DFT results

Crystal & Symmetry & Case & Functional & Remark & Result & measured \\
\hline
PbNb2O6 & C2/m & - & MACE-MPA-0 (machine-learned potential) & - & compression modulus 91 GPa & - \\
Rb2PoBr6 & I4/m & - & DFT-PBEsol & - & effective mass of electrons 0.53 m₀ & - \\
TiCu2Ga & Fm-3m & - & DFT-PBEsol & - & heat of formation -0.28 eV per atom & - \\
Al2B2NAs3 & Cm & - & DFT (r2SCAN) & - & average volume per atom 16.1 Å3/atom & - \\
TiRh2Al3 & P4/mmm & - & HISS & - & stiffness matrix element C33 216.1 GPa; stiffness matrix element C44 134.3 GPa; Hill-averaged Poisson ratio 0.257; polycrystalline longitudinal sound velocity 6.863 km s⁻¹; polycrystalline transverse sound velocity 3.927 km s⁻¹; Debye temperature (elastic) 539.6 K & - \\
wurtzite CdSe & P6_3mc & (10-10) biaxial strain, ε = -1% & DFT (r2SCAN) & - & lowest zone-center optical phonon frequency (negative if imaginary) 32.57 1/cm & - \\
layered hexagonal MgMoN2 & - & (0001) biaxial strain, ε = +2% & HSE12 & - & calculated direct gap E_g,dir 2.517 eV & - \\
Cu2HfP2 & P-3m1 & - & DFT-PBEsol & - & average volume per atom 14.8 Å3/atom & - \\
Fe3Ir & Pm-3n & - & DFT (r2SCAN) & without LO-TO splitting & ω_max(Γ) 340 1/cm & - \\
K2CaCdSb2 & P-4m2 & - & DFT-PBEsol & - & heat of formation -0.63 eV per atom & - \\
AgScGeS4 & I-4 & - & DFT-PBEsol & - & average volume per atom 24.1 Å3/atom & - \\
Sr3Fe2O5 & Immm & at 4 gigapascals & DFT-PBEsol & doubtful & lowest zone-center optical phonon frequency (negative if imaginary) 95.65 1/cm & - \\
Ba3Lu4O9 & R32 & - & SCAN0 & - & calculated E_gap 5.67 eV & Ba3Lu4O9 (R3): band gap = 5.64 eV (powder, diffuse reflectance) \\
ordered In0.75Ga0.25S & R3m & - & rVV10 & - & heat of formation -0.63 eV per atom & - \\
Pt2TeS3 & P-3m1 & - & HSE06+D3(BJ) & doubtful: it relaxed to a cell whose proportions differ from the given one's by over 8% & average DOS within approximately ±0.4 eV of the Fermi level 0.147 states/eV per atom; polycrystalline shear modulus in the Voigt-Reuss-Hill approximation 45.69 GPa; Hill Young's modulus E_H 111.2 GPa; stiffness matrix element C11 223.1 GPa; stiffness matrix element C12 68.76 GPa; stiffness matrix element C13 43.02 GPa & - \\
CdSnGeZnO4 & Pm & - & DFT (r2SCAN) & without LO-TO splitting & ω_max(Γ) 617 1/cm & - \\